Computed values

| Formula | System | lab value | Functional | Remark | Highest Γ-point phonon frequency [1/cm] |
|---|---|---|---|---|---|
| galena (PbS) | +3% uniaxial strain along [110], other dimensions held | unstrained PbS (Fm-3m): highest zone-centre phonon = 65.04 cm⁻¹ (300 K, zone-centre TO phonon) | rVV10 | without LO-TO splitting | 57 |